Calculated properties

HgZn3S2Se2 (space group Cm), -0.75% uniaxial strain along [100]
functional: PBEsol
elastic strain energy: 0.419 meV atom⁻¹
tension-positive uniaxial stress: -0.608 GPa

Ni2FeTi2Zr (space group P21/m), +1% biaxial strain in the (001) plane
functional: PBEsol
volume per atom: 14 Å^3/atom

InI, sheet, -0.5% uniaxial strain in its plane, at right angles to a shortest lattice vector
functional: LDA
VBM depth below vacuum: 4.8 eV

AlGaIn2N4 (space group Cm), +2% biaxial strain in the (001) plane
functional: PBE
longest Al bond length in the first coordination shell: 2.014 Å
relative change in the (001) interplanar spacing: -1.606 %

cubic barium stannate, started as Pmmm
functional: GW (G₀W₀@PBE)
computed smallest direct gap: 2.542 eV
observed: smallest direct gap = 3.57 eV (cubic perovskite, single crystal, 300 K, STEM-EELS)

Sn3CuAu2 (space group P-3m1)
functional: PBEsol
density of states N(E) averaged over approximately EF ± 0.4 eV: 0.344 states/eV per atom

Sc2InGaO6 (space group P-3m1), +0.8% biaxial strain in the (0001) plane
functional: PBEsol
relative change in the (0001) interplanar spacing: -0.535 %

zirconium disulfide (ZrS2), free-standing 2D crystal
functional: PBE
EA: 5.3 eV

Al5InN6 (space group Cm), +1.2% biaxial strain in the (100) plane
functional: CHGNet 0.3.0 (machine-learned potential)
volume per atom: 12 Å^3/atom

CaNaI3 (space group Pnma)
functional: PBEsol
density: 3.834 g/cm³
average nearest-neighbor distance: 3.068 Å
cell length a: 10.81 Å
lattice constant b: 4.501 Å
cell length c: 15.81 Å
mean distance between the sodium site and the 8 closest atoms: 3.611 Å

InAlN2 (space group Pmn21), +3% biaxial strain in the (001) plane
functional: PBE+D3(BJ)
me*: 0.16 mₑ

Na2S (space group Fm-3m), at 4 GPa
functional: LDA+SOC
computed energy band gap: 2.8 eV

SnGeO2 (space group P4mm)
functional: rev-vdW-DF2
volume per atom: 16 Å^3/atom

Ag3TlSe2 (space group C2/m), -2.4% biaxial strain in the (001) plane
functional: r2SCAN
volume per atom: 24 Å^3/atom

GaY2LaO6 (space group P3m1)
functional: PBEsol
computed smallest direct gap: 2.150 eV

HfF2I2 (space group Cmmm), at 1.5 GPa
functional: PET-OMAD-S+D3(BJ) (machine-learned potential)
lowest ω_opt(Γ) (< 0 if imaginary): 33.71 1/cm